Simulation summary

BLYP predicts that substitutional S on the N site in gamma-germanium nitride (1 in 16) (remark: doubtful: it includes the strain energy of another functional's geometry) has a substitution energy of 2.09 eV.
HSE03 gives CoNiO6Ti2 in R3 (remark: not the ground state) a magnetic moment of 0.50 μB/atom.
PBE+D3(BJ) predicts that gallium phosphide(110) (15.6 Å film) has a calculated smallest direct gap of 1.785 eV. In experiments on bulk GaP (zincblende, F-43m), the smallest direct gap is 2.78 eV (300 K, at zone centre).
rev-vdW-DF2 predicts that the (001) surface of KSbSe2 in P2/c (12.5 Å film) has an ionization potential of 4.96 eV.
PBE gives the (110) surface of Ni3Sn4 in C2/m (3.9 Å film) a density of states within about 0.2 eV of the Fermi level of 0.779 states/eV per atom.
HSE06 predicts that a 2D sheet of rhombohedral bismuth selenide in R-3m (1 layer) has a calculated band gap of 1.51 eV. As measured, Bi2Se3 (tetradymite-type layered, R-3m) has an optical gap of 0.63 eV (few layers, film, 3 layers, optical absorption).
MACE-MPA-0 (machine-learned potential) predicts that a neutral missing In atom in pseudocubic cadmium indium selenide (28-atom cell, from the pure elements) has a formation energy of 2.70 eV.
MACE-MPA-0+D3(BJ) (machine-learned potential) predicts that a 2D sheet of ordered AlTe0.5Se0.5 in R3m (4 layers) has a cleavage energy of 0.25 J/m2.
LAK gives substitutional Pb on the In site in AlInS3 in R3c (1 in 6) (remark: doubtful) a net spin moment of the cell of 0.117 μB and a largest spin moment on one atom of 0.019 μB.
PBE+rVV10L predicts that WC-type NbN in P-6m2 has a density of states within about 0.2 eV of the Fermi level of 0.116 states/eV per atom.
optB88-vdW gives Ba2HfO6Pb in Fm-3m a volume of 15.6 Å³/atom.
PBEsol predicts that Na4RuIrO6 in C2 has a magnetic moment of 0.25 μB/atom.
PBEsol gives ordered GaP0.4As0.4Sb0.2(100) in Imm2 (4.0 Å film) a surface energy of 0.57 J/m2.
PET-OMat-S (machine-learned potential) predicts that substitutional Nb on the Hf site in HfOs in R-3m (under +2% of biaxial strain in the (111) plane, 1 in 16) has a substitution energy of 1.22 eV.
HSE06@PBE gives the (001) surface of Ge4Si in C2/m (11.0 Å film, hydrogen-capped) an electron affinity of 3.28 eV.
LDA gives a 2D sheet of rhombohedral boron nitride (4 layers) a cleavage energy of 0.34 J/m2.